With DFT (PBE), we obtain for Hg6Si2O7 (C2/m) (+1% uniaxial strain along [010]) a hole effective mass (harmonic mean over directions) of 0.669 mₑ.
With DFT (PBE), we obtain for SrCO$_3$ (No. 62) a hole effective mass (harmonic mean over directions) of 2.578 mₑ.
Calculations on AlGa$_2$InO$_6$ (No. 8) (external pressure of 3 GPa) with DFT-LDA (remark: doubtful) yield a hole effective mass (harmonic mean over directions) of 4.730 mₑ.
Calculations on half-Heusler CoTiSb (external pressure of 4 GPa) with DFT (PBEsol) (remark: doubtful) yield a hole effective mass (harmonic mean over directions) of 0.760 mₑ. When CoTiSb (half-Heusler C1b, F-43m) at ambient pressure is measured, the hole mass is 1.9 m_e (single crystal, heavy holes, ARPES).
Calculations on M'-type TaYO$_4$ (biaxially strained by -2.25% in the (001) plane, cell otherwise fixed) with DFT (PBE) yield a hole effective mass (harmonic mean over directions) of 1.843 mₑ, a strain energy per atom of 13.99 meV per atom and a half-trace of the in-plane stress tensor (compression negative) of -8.408 GPa.
With PBE+D3(BJ), we obtain for Zn$_4$S$_3$O (No. 8) (biaxially strained by +2.4% in the (010) plane, cell otherwise fixed) a hole effective mass (harmonic mean over directions) of 0.367 mₑ, a strain energy per atom of 11.25 meV per atom and a half-trace of the in-plane stress tensor (compression negative) of 4.205 GPa.
With GLLB-SC, we obtain for a two-dimensional structure of SnS a hole effective mass (harmonic mean over directions) of 0.192 mₑ.
Calculations on Ti$_2$ZrHfO$_8$ (No. 89) with DFT (PBEsol) (remark: doubtful) yield a hole effective mass (harmonic mean over directions) of 2.589 mₑ.
Calculations on w-BN (P63mc) (-1.6% biaxial strain in the (11-20) plane) with GLLB-SC yield a hole effective mass (harmonic mean over directions) of 0.699 mₑ.
Calculations on ZrSi$_3$O$_8$ (No. 42) (+3% isotropic strain within the (100) plane) with r2SCAN meta-GGA (remark: doubtful) yield a hole effective mass (harmonic mean over directions) of 1.786 mₑ.
With r²SCAN+D3(BJ)-ATM, we obtain for InAl2P2Sb (P3m1) a hole effective mass (harmonic mean over directions) of 0.251 mₑ, a Voigt–Reuss–Hill shear modulus of 37.42 GPa, a VRH Young's modulus of 95.40 GPa, an elastic stiffness constant C$_{11}$ of 127.0 GPa and an elastic stiffness constant C$_{12}$ of 44.46 GPa.
With vdW-DF-cx, we obtain for Zn$_5$MgO$_6$ (No. 146) a hole effective mass (harmonic mean over directions) of 0.582 mₑ.